Crystal; Space group; System; Theory; Remark; Result; experiment
monoclinic Ti₃MoN₂(100); C2/m, no. 12; 8.5 Å thick film; hybrid DFT (HSE06); -; DOS within ~0.2 eV of E_F 0.348 states/eV per atom; -
triclinic Ta₃W₂Mo₂(010); P-1, no. 2; 6.0 Å thick film; r2SCAN+SOC; -; DOS within ~0.2 eV of E_F 1.215 states/eV per atom; -
Zr5AlPb2; I4/mcm; (101) surface, 7.4 Å film; hybrid DFT (HSE06); -; DOS within ~0.2 eV of E_F 0.598 states/eV per atom; -
Sb3Te2Se2; C2/m; (010) surface, 10.7 Å film; hybrid DFT (HSE06); -; DOS within ~0.2 eV of E_F 0.214 states/eV per atom; -
rhombohedral CuFeSb(11-20); R3m, no. 160; 8.1 Å thick film; hybrid DFT (HSE06); -; "DOS within ~0.2 eV of E_F 0.234 states/eV per atom; electron spin polarization in an energy window around E_F 47.80 %; largest single-site spin moment (m_max) 3.292 Bohr magnetons"; -
orthorhombic Y₃Pt₂PdIn₂Sn; Amm2, no. 38; -; DFT (PBEsol); doubtful; DOS within ~0.2 eV of E_F 0.465 states/eV per atom; -
monoclinic AlBiS₂(010); P2/c, no. 13; 10.5 Å thick film; WC; -; DOS within ~0.2 eV of E_F 0.103 states/eV per atom; -
Co2Ge; -; (100) film, about 7 Å thick, with Ir for the outermost Co; DFT (r2SCAN); -; "DOS within ~0.2 eV of E_F 0.613 states/eV per atom; electron spin polarization in an energy window around E_F -43.40 %; largest single-site spin moment (m_max) 2.046 Bohr magnetons"; -
hexagonal YAuSi(11-20); P-6m2, no. 187; 10.7 Å thick film; DFT-LDA; -; DOS within ~0.2 eV of E_F 0.503 states/eV per atom; -
rhombohedral Ti₂Mo₃(11-20); R-3m, no. 166; 8.8 Å thick film; hybrid DFT (HSE06); -; DOS within ~0.2 eV of E_F 0.583 states/eV per atom; -
BaRuZnP; -; (100) thin film, thickness t ≈ 8 Å (ordered-cell indices); hybrid DFT (HSE06); -; DOS within ~0.2 eV of E_F 0.355 states/eV per atom; -
tetragonal Sr₂Pd₂Ag; P4/mbm, no. 127; -; r2SCAN+SOC; doubtful; DOS within ~0.2 eV of E_F 0.471 states/eV per atom; -
orthorhombic NiAgIn₂(010); Imm2, no. 44; 8.6 Å thick film; HISS; doubtful: the cells may differ in a second way, such as a distortion that only some of them made, so their differences needn't come from the stated change; DOS within ~0.2 eV of E_F 0.367 states/eV per atom; -
tetragonal FeCo₅Ni₂(100); I4/mmm, no. 139; 3.5 Å thick film; hybrid DFT (HSE06); doubtful: the cells may be in different spin or electronic states, so their differences needn't come from the stated change; "DOS within ~0.2 eV of E_F 0.154 states/eV per atom; electron spin polarization in an energy window around E_F 9.80 %"; -
tetragonal CrPd₄Au₄(110); I4/mmm, no. 139; 11.9 Å thick film; DFT (PBEsol); not the ground state; "DOS within ~0.2 eV of E_F 0.816 states/eV per atom; electron spin polarization in an energy window around E_F 48.99 %; largest single-site spin moment (m_max) 3.085 Bohr magnetons"; -
rhombohedral MgAu₄Zn₂Al; R-3m, no. 166; -; DFT (PBEsol); -; DOS within ~0.2 eV of E_F 0.251 states/eV per atom; -
PtCu3Zn; C2/m; (001) surface, 16.5 Å film; DFT (r2SCAN); -; DOS within ~0.2 eV of E_F 0.337 states/eV per atom; -
trigonal MnRh₃Ga₂; P-3m1, no. 164; -; DFT (PBEsol); -; "DOS within ~0.2 eV of E_F 0.336 states/eV per atom; electron spin polarization in an energy window around E_F 39.59 %; Hill shear modulus 93.10 GPa; Young's modulus E in the Hill approximation 243.5 GPa; C11 345.5 GPa; C12 150.1 GPa"; -
L12 Ni₃Ge(111); Pm-3m, no. 221; 6.1 Å thick film; DFT (PBEsol); -; DOS within ~0.2 eV of E_F 1.279 states/eV per atom; -
Ag8As; I4/mmm; (100) surface, 8.7 Å film; DFT (PBEsol); -; DOS within ~0.2 eV of E_F 0.341 states/eV per atom; -
tetragonal Ca₄Sb₂N(100); I4/mmm, no. 139; 11.8 Å thick film; DFT (r2SCAN); -; DOS within ~0.2 eV of E_F 0.564 states/eV per atom; -
monoclinic Ta₂CrS₆; C2/m, no. 12; 2D sheet, 1-layer-thick film; HSE06+D3(BJ); -; "DOS within ~0.2 eV of E_F 0.223 states/eV per atom; electron spin polarization in an energy window around E_F -44.12 %; largest single-site spin moment (m_max) 2.820 Bohr magnetons"; -
Hf₂Ni₄ZnIn; -; (10-10) thin film, ~7 Å thick, outermost Ni replaced by Co; hybrid DFT (HSE06); -; DOS within ~0.2 eV of E_F 0.418 states/eV per atom; -
orthorhombic NbW₄Mo(110); Amm2, no. 38; 7.8 Å thick film; hybrid DFT (HSE06); -; DOS within ~0.2 eV of E_F 0.568 states/eV per atom; -
NbRhNi2; Pmmn; -; r2SCAN+rVV10; -; DOS within ~0.2 eV of E_F 0.439 states/eV per atom; -
La5GaSe4; I4/m; (100) surface, 9.6 Å film; hybrid DFT (HSE06); -; DOS within ~0.2 eV of E_F 0.406 states/eV per atom; -
L12 MnPt3; Pm-3m; -; hybrid DFT (HSE06); -; "DOS within ~0.2 eV of E_F 0.514 states/eV per atom; electron spin polarization in an energy window around E_F 25.93 %; largest single-site spin moment (m_max) 4.307 Bohr magnetons"; ordered moment = 3.72 μB (for Mn, Mn site, incompletely ordered alloy, polarized neutron diffraction)
hexagonal CePd₂In; P6₃/mmc, no. 194; -; hybrid DFT (HSE06); -; "DOS within ~0.2 eV of E_F 1.083 states/eV per atom; electron spin polarization in an energy window around E_F 55.49 %; largest single-site spin moment (m_max) 0.713 Bohr magnetons"; ordered moment = 0.11 μB (for Ce, In NMR and NQR in the antiferromagnetic state)
tetragonal MoCoNi₂(100); I4/mmm, no. 139; 8.7 Å thick film; WC; -; DOS within ~0.2 eV of E_F 1.167 states/eV per atom; -
tetragonal Ce₂Pd₂Pb(100); P4/mbm, no. 127; 11.7 Å thick film; WC; -; DOS within ~0.2 eV of E_F 4.195 states/eV per atom; -
tetragonal LaFeCoB₂; I-4m2, no. 119; -; OFR2; -; DOS within ~0.2 eV of E_F 0.415 states/eV per atom; -
WMo2Al8; C2/m; (100) surface, 4.5 Å film; DFT (r2SCAN); -; DOS within ~0.2 eV of E_F 0.471 states/eV per atom; -